Crystal; Symmetry; Case; experimental value; Theory; Result
η′-Cu6Sn5; -; -; volume 17.78 Å³/atom (diffraction); BLYP; volume 20 Å³ per atom
Co3Al2Si3O12; Ia-3d; -; volume 9.41 Å³/atom (diffraction); MS2; volume 9 Å³ per atom
chalcopyrite ZGP; I-42d, no. 122; r²SCAN-relaxed geometry; band gap 2.2 eV (chalcopyrite, 0 K, direct); an optimally tuned hybrid with spin-orbit coupling; calculated band gap 1.9 eV
NH4Cl; P-43m; -; NH4Cl (solid, Pm-3m): cohesive energy 1780 kJ/mol, or 3.075 eV per atom (standard enthalpy of atomisation); r²SCAN+rVV10; cohesive energy 3.28 eV per atom
NiWO4; P2/c; -; NiWO4 (P2/c): smallest direct gap 3.0 eV (nanostructure, UV-Vis-NIR absorbance); hybrid DFT (HSE06); calculated least direct gap 4.19 eV
cyanospinel potassium zinc cyanide; -; -; -; rev-vdW-DF2; calculated band gap 6.0 eV
Pd2MnSn; Fm-3m; -; a = 6.38 Å (L21, 298 K); r²SCAN+D4; lattice constant a 6.370 Å
Ba(IO3)2·H2O; C2/c, no. 15; -; formation enthalpy -1337 kJ/mol for Ba(IO3)2(H2O) (monoclinic, 298 K); RPBE; formation energy -0.9 eV per atom